CaPdZn (Pnma)
functional: DFT-r2SCAN
K0: 72 GPa

Sr5Sb3 (P6_3/mcm)
functional: DFT-r2SCAN
K0: 33 GPa

C15 LuIr2
functional: DFT-r2SCAN
K0: 226 GPa

Mo3I8 (P-3m1)
functional: r2SCAN+rVV10
K0: 22 GPa

ordered Mg0.25Zn0.75O (Pmn2_1)
functional: DFT-r2SCAN
K0: 143 GPa

Ba2Hg (I4/mmm)
functional: r2SCAN+rVV10
K0: 18 GPa

matlockite-type SrClF
functional: r2SCAN+rVV10
K0: 58 GPa
expt.: bulk modulus 53.7 GPa

CaAs2O6 (P-31m)
functional: r2SCAN+rVV10
K0: 138 GPa